Formula  Space group  Case  Functional  Remark  Volume [Å³ per atom]  experimental value
rhombohedral VTi3CN3  #160  -  PET-MAD-S 1.6 (machine-learned potential)  -  9  -
orthorhombic cesium tin tribromide  -  -  Hartree-Fock  -  45  -
tetragonal Ta2Se  #129  -  DFT-HSE06  -  20  volume 18.67 Å³/atom (diffraction)
BaCaTe2  R3m  -  DFT (LDA)  -  35  -
rhombohedral BaSb2Al2O7  #155  +2.4% [11-20] uniaxial strain  DFT-PBEsol  -  17  -
orthorhombic CdAg2SiS2Se2  #42  -  DFT-PBEsol  -  23  -
rhombohedral ordered Zn0.25Cd0.75O2  #148  -  DFT-r2SCAN  -  12  -
trigonal In2NP  #156  +1.5% isotropic strain within the (0001) plane  DFT-r2SCAN  -  21  -
tetragonal Al2ZnLaSi  #107  -  DFT-PBEsol  -  19  -
Au2N2C2SO  Pm  -  DFT (LDA)  doubtful: it relaxed to a cell whose proportions differ from the given one's by over 8%  16  -
cubic Ir3ScC  #221  -  DFT (LDA)  -  13  -
orthorhombic IrTi  #65  +1.5% isotropic strain within the (001) plane  MACE-MPA-0 (machine-learned potential)  -  15  unstrained IrTi (P4/mmm): volume 14.74 Å³/atom (diffraction)
β1-AlCu3  #225  +1% [001] uniaxial strain  mBEEF  -  12  -
monoclinic ZrSrP2O8  #12  -  r²SCAN+D3(BJ)  -  14  -
Zr3CdC  Pm-3m  -  DFT (LDA)  -  18  -
Hf3Zr2S6Se4  P3m1  at 1 GPa  HSE06+D3(BJ)  -  22  -
CsVSe3  C2221  -  DFT-HSE06  -  30  -
tetragonal AlHf2  #139  -  revTPSS  -  20  -
monoclinic Lu3LaN2Se2F2  #8  -  PET-MAD-S 1.6 (machine-learned potential)  -  19  -
tetragonal Ru2NbTi  #123  -  PET-OMAD-S (machine-learned potential)  -  15  -
trigonal Al3GaIn2P6  #157  -  DFT-PBEsol  -  22  -
Ag2Ga2STe3  C2  at 1.5 GPa  DFT (LDA)  -  26  -
trigonal NiPtSi  #156  +1.2% [1-100] uniaxial strain  DFT-r2SCAN  -  13  -
Na2LiAg3C6  R32  -  PBEsol+D3  -  19  -
CaCd2Ga2N4  Cm  -  r²SCAN+SOC  -  14  -
rhombohedral ZnCdSSe  #160  -  r²SCAN+SOC  -  24  -
Pb5Se4Te  R-3m  -  DFT-r2SCAN  -  30  -
rhombohedral PbIn2CdO6  #146  -  DFT (LDA)  -  13  -
tetragonal CuSrAsF  #129  -  DFT-PBEsol  -  18  -
HgMgSe2  Cm  at 4 GPa  DFT-r2SCAN  -  26  -
Hf4Fe  I4/m  at 6 GPa  DFT-HSE06  -  19  -
tetragonal ordered Cd0.5Zn0.5S  #122  -  rev-vdW-DF2  -  22  -